DFT results

We ran PBE+D3 on chalcopyrite AgAlSe2 (space group I-42d) and found that its formation energy is -0.55 eV per atom. We ran LDA on orthorhombic Ba1 S5 Sn2 (space group Pccn) and found that its calculated least direct gap is 1.52 eV. We ran PBE+D3 on KCN (space group Pmmn) (remark: in the model cell's axes, which needn't be the real crystal's) and found that its elastic constant C11 is 27.6 GPa, its elastic constant C12 is 3.4 GPa, its elastic constant C13 is 20.3 GPa, its elastic constant C33 is 41.1 GPa, its elastic constant C44 is 2.2 GPa and its elastic constant C66 is 4.0 GPa. Experimentally, GeTe (R3m) has a formation enthalpy of -49.6 kJ/mol (at 298 K). When α-germanium(II) telluride (space group R3m) is calculated with GGA-PBE, the formation energy is -0.09 eV per atom. When In1 Rb1 S2 (C2/c) is measured, a = 11.065, b = 11.064, c = 15.58 Å (single crystal, 153 K, single-crystal X-ray diffraction, on the paper's own axes). We ran GGA-PBE on monoclinic In1 Rb1 S2 (space group C2/c) and found that its lattice constant a is 11.315 Å and its lattice constant b is 11.315 Å. When C14 Laves phase NbFe2 (space group P63/mmc) is calculated with r²SCAN, the volume is 13.7 Å³ per atom. When zircon-type yttrium orthoarsenate (space group I4₁/amd) is calculated with HSE, the calculated least direct gap is 6.28 eV. Experimentally, Mo3 O8 Zn2 (P63mc) has a smallest direct gap of 1.9 eV (single crystal, photoelectrochemical photocurrent spectrum). When hexagonal Mo3 O8 Zn2 (space group P6₃mc) is calculated with revPBE+D3, the calculated least direct gap is 1.71 eV. Experiment gives CeVO4 (I41/amd) a = 7.399, c = 6.496 Å (zircon). We ran rVV10 on wakefieldite (cerium(III) vanadate) and found that its lattice constant a is 7.382 Å and its lattice constant c is 6.527 Å. Experimentally, RhSe2 (Pa-3) has a volume of 17.84 Å³/atom (diffraction). We ran rev-vdW-DF2 on pyrite-type RhSe2 (space group Pa-3) and found that its volume is 18.5 Å³ per atom. Measurements on YbSe (Fm-3m) find a formation enthalpy of -443.9 kJ/mol (298 K). When rock-salt YbSe (space group Fm-3m) is calculated with GGA-PBE, the formation energy is -1.92 eV per atom. We ran r²SCANh on La5Ge3 (space group P63/mcm) and found that its formation energy is -0.86 eV per atom. We ran LAK on tetragonal La3 Si2 (space group P4/mbm) and found that its formation energy is -0.61 eV per atom. When K2Ce(PO4)2 (space group I41/amd) is calculated with GGA-PBE, the formation energy is -2.58 eV per atom. When monoclinic Co1 Li3 Mn1 Ni1 O6 (space group C2) is calculated with HSE (remark: the highest polar mode's), the TO phonon at Γ is 632 cm⁻¹. When Cs2AgInCl6 (Fm-3m) is measured, a = 10.47 Å (cubic double perovskite (elpasolite), 300 K, powder XRD). We ran rev-vdW-DF2 on elpasolite caesium silver indium chloride and found that its lattice constant a is 10.478 Å.